Computed values

| compound | symmetry | system | method | remark | result | experimental value |
|---|---|---|---|---|---|---|
| rhombohedral Sn$_{7}$Si$_{9}$ | R3m | - | r2SCAN | - | density of states within about 0.4 eV of the Fermi level 0.138 states/eV per atom | - |
| rhombohedral graphite (C) | R-3m | at 3 GPa | optPBE-vdW | doubtful: the k-mesh, or the interpolation on it, may be too coarse; without LO-TO splitting | highest zone-center phonon 1553 cm⁻¹ | C (diamond, Fd-3m) at ambient pressure: highest zone-centre phonon = 1332 cm⁻¹ (single crystal, Raman) |
| Ca3SnTe4 | Pm-3m | - | PBEsol | doubtful: the cell and its end members may not have kept one structure | energy of mixing from SnTe and CaTe in the Fm-3m structure 19.87 meV/atom | - |
| NiPdZn2As2 | P-4m2 | +1.5% uniaxial strain along [100], other dimensions held | PET-OMat-S (machine-learned potential) | - | lowest optical phonon at the zone centre (negative if imaginary) 58.50 cm⁻¹ | - |
| L12 Ni$_{3}$Si | - | uniaxial strain ε = +2% along [110] | r²SCAN-L | - | density of states within about 0.2 eV of the Fermi level 0.583 states/eV per atom; mean Fermi velocity 1.502 10⁵ m/s; energy relative to the unstrained cell 3.475 meV/atom; uniaxial stress, positive in tension 5.204 GPa | - |
| rhombohedral CaCd$_{2}$Zn$_{2}$Te$_{5}$ | R3m | - | PBEsol | - | calculated band gap 0.7 eV | - |
| rhombohedral MoPd$_{3}$ | R-3m | +6.75% [1-100]/[11-20] shear strain | LDA | - | calculated band gap 0.0 eV | - |
| tetragonal CuScS$_{2}$ | I-42d | +2.25% [001]/[110] shear strain | HSE06 | - | calculated smallest direct gap 2.447 eV | unstrained CuScS2 (P3m1): smallest direct gap = 2.3 eV (optical absorption) |
| tetragonal PtNi$_{2}$Al | I-4m2 | - | HSE06 | - | density of states within about 0.2 eV of the Fermi level 0.282 states/eV per atom; spin polarisation near the Fermi level -13.31 %; largest spin moment on one atom 1.024 μB | - |
| trigonal Co$_{2}$AgAl | P3m1 | uniaxial strain ε = +1% along [1-100] | r2SCAN | without LO-TO splitting | highest zone-center phonon 327 cm⁻¹ | - |
| TiCoS2 | P-31m | - | r2SCAN | doubtful: the cell and its end members may not have kept one structure | energy of mixing from TiS and CoS in the P63/mmc structure -115.5 meV/atom | - |
| Y2SiC2N6 | C2/m | - | PBE0 | - | calculated band gap 4.3 eV | - |
| orthorhombic Hf$_{2}$V$_{2}$C$_{3}$N | Pmmm | - | PET-OMAD-S (machine-learned potential) | without LO-TO splitting | highest zone-center phonon 801 cm⁻¹ | - |
| monoclinic Cd$_{2}$Sn$_{2}$PAs$_{3}$ | C2 | - | PET-OMat-S+D3(BJ) (machine-learned potential) | - | bulk modulus 53 GPa | - |
| trigonal Al$_{2}$BP$_{2}$As | P3m1 | +1% equibiaxial strain in (0001), other strain components zero | LDA | - | calculated smallest direct gap 1.183 eV | - |
| tetragonal BaGa$_{4}$Si$_{3}$ | P4/mmm | - | AM05 | - | density of states within about 0.2 eV of the Fermi level 0.324 states/eV per atom | - |
| Ca2GaSbO6 | C2/m | - | PBEsol | - | static dielectric constant 27 | - |
| PbCl2-type CdF$_{2}$ | - | - | r2SCAN | - | volume 12 Å³ per atom | CdF2 (Fm-3m): volume = 13.03 Å³/atom (diffraction) |
| trigonal LaAg$_{2}$InO$_{4}$ | P-3m1 | - | PBEsol | without LO-TO splitting | highest zone-center phonon 628 cm⁻¹ | - |
| BaSrTe2O6 | R-3 | - | HISS | - | lowest optical phonon at the zone centre (negative if imaginary) 67.67 cm⁻¹ | - |
| Mg2SiSn | I4/mmm | - | PBEsol | without LO-TO splitting | highest zone-center phonon 233 cm⁻¹ | - |
| rhombohedral Li$_{2}$AgBiCl$_{6}$ | R3 | - | r2SCAN | - | lowest optical phonon at the zone centre (negative if imaginary) 47.28 cm⁻¹; mean electronic relative permittivity 3.728; long-wavelength refractive index (mean over directions) 1.931; birefringence (extraordinary less ordinary index) -0.024 | - |
| rhombohedral MgIn$_{2}$Se$_{4}$ | R-3m | - | rVV10 | - | formation energy -0.7 eV per atom | - |
| tetragonal Mg$_{2}$Sc$_{2}$Cd$_{3}$Zn | P-4m2 | - | HSE12s | - | calculated band gap 0.0 eV | - |
| tetragonal YAuCuSi$_{2}$ | I-4m2 | - | PBEsol | - | phonon-limited resistivity at 300 K 12 μΩ cm | - |
| rhombohedral SrBi$_{2}$HfO$_{6}$ | R3 | at 9 GPa | HSE06 | - | calculated smallest direct gap 4.208 eV | - |
| cubic PtSb$_{2}$ | Fm-3m | - | SCAN | - | volume 23 Å³ per atom | PtSb2 (Pa-3): volume = 22.28 Å³/atom (diffraction) |
| In3GaAs3Sb | R3m | - | PBEsol | - | lowest optical phonon at the zone centre (negative if imaginary) 33.12 cm⁻¹; mean lattice thermal conductivity at 300 K 16.02 W/(m K); lattice thermal conductivity across the c axis at 300 K 17.06 W/(m K); lattice thermal conductivity along the c axis at 300 K 13.94 W/(m K); mean lattice thermal conductivity at 300 K with a single isotope of each element 16.09 W/(m K) | - |
| hexagonal CsAcSe$_{2}$ | P6$_{3}$/mmc | biaxial ε$_{∥}$ = +0.8%, (11-20) plane | TPSS | - | volume 40 Å³ per atom | - |
| triclinic Cu$_{2}$HgBrCl$_{2}$I | P1 | +1.6% equibiaxial strain in (001), other strain components zero | PET-OMat-S (machine-learned potential) | without LO-TO splitting | highest zone-center phonon 217 cm⁻¹ | - |
| cubic SrCaAgSb | F-43m | - | r2SCAN | - | lattice constant a 7.747 Å; density 5.105 g/cm³; mean distance to the nearest neighbour 3.354 Å | - |
| tetragonal GaAl$_{2}$As$_{2}$Sb | I-4m2 | - | LDA | - | volume 24 Å³ per atom | - |